Calculated properties

Task: estimate the MACE-MPA-0 (machine-learned potential) result for a neutral Si vacancy in FeB-type TiSi (Pnma) (32-atom cell, Ti-rich).
Answer: ΔE_f 0.75 eV

Q: What does PBEsol+D3(BJ) give for Sn5Ge (P1) (remark: doubtful)?
A: The average DOS within approximately ±0.4 eV of the Fermi level is 0.117 states/eV per atom.

Task: estimate the DFT (PBEsol) result for ordered ZnS0.6Se0.4 (R3m).
Answer: a-axis length 3.865 angstrom, c-axis lattice parameter 47.49 angstrom, crystal density 4.711 g cm⁻³, average distance from each atom to its closest neighbor 2.350 angstrom and min. internuclear distance 2.315 angstrom

Q: What does optB86b-vdW give for Ru4GeP (P4mm)?
A: The calculated band-gap energy is 0.00 eV.

In experiments on CaO (Fm-3m), a = 4.81 Å (cubic, powder, 298 K, X-ray diffraction) and the density is 3.32 g/cm³ (293 K, approximate).
Task: estimate the DFT (PBE) result for rock-salt CaO (Fm-3m).
Answer: a-axis length 4.839 angstrom, crystal density 3.287 g cm⁻³, average distance from each atom to its closest neighbor 2.420 angstrom and min. internuclear distance 2.420 angstrom

Task: estimate the DFT (PBE) result for the (010) surface of MgZnO2 (Pmc21) (17.0 Å film).
Answer: conduction band minimum below the vacuum level 4.30 eV

Q: What does DFT (LDA) give for CdSbS2Cl(0 0 1) (Pnma) (6.4 Å film)?
A: The conduction band minimum below the vacuum level is 4.55 eV.

Task: estimate the DFT (r2SCAN) result for MgTiSnO5 (Cmc21) (remark: doubtful: it includes the strain energy of another functional's geometry).
Answer: alloy formation enthalpy from the Cmcm parent compounds MgTi2O5 and MgSn2O5 25.73 meV atom⁻¹

Task: estimate the DFT (PBE) result for PdSe2(1 0 0) (Pa-3) (12.4 Å film).
Answer: average DOS within approximately ±0.2 eV of the Fermi level 0.458 states/eV per atom

In the lab, Fe3Si (Fm-3m) shows an ordered moment of 1.35 μB (DO3 ordered, for Fe, polarized neutron diffraction).
Task: estimate the DFT (PBE) result for Fe3Si (Fm-3m).
Answer: average DOS within approximately ±0.2 eV of the Fermi level 0.756 states/eV per atom, Fermi velocity averaged over the Fermi surface 2.565 10⁵ m/s, spin polarization ratio near the Fermi energy -8.56 % and maximum local spin moment 2.525 μ_B

Q: What does DFT (PBE) give for an As_Te center (site 3 of 5) in Cd3Mn2Te5 (Cm) (1 in 15)?
A: The total spin moment per cell is 29 μ_B and the maximum local spin moment is 4.295 μ_B.

Q: What does DFT (LDA) give for AuCuSn2(0 1 0) (Imm2) (10.7 Å film)?
A: The electron work function is 4.51 eV.